Calculated properties

Formula, Symmetry, System, expt., Functional, Remark, Result
B2NAs, P-4m2, -1.5% uniaxial strain along [110], -, DFT-PBE, -, "energy relative to the unstrained cell 2.236 meV/atom; uniaxial stress, positive in tension -4.969 GPa"
tantalum phosphide, I41md, at 2 GPa, "TaP (non-centrosymmetric body-centred tetragonal (NbAs type), I41md) at ambient pressure: highest zone-centre phonon = 410.9 cm⁻¹ (single crystal, 300 K, polarized micro-Raman)", PET-OMAD-S (machine-learned potential), without LO-TO splitting, highest zone-center phonon 400 cm⁻¹
Al3P2As, P3m1, -, -, DFT (LDA), -, hole mass (harmonic mean over directions) 0.304 m_e; shear modulus (Hill average) 45.29 GPa; Young's modulus (Hill average) 115.3 GPa; elastic constant C11 154.2 GPa; elastic constant C12 55.08 GPa
C15 LaPt2, Fd-3m, -, -, LDA+SOC, doubtful: it includes the strain energy of another functional's geometry, formation energy -1.1 eV per atom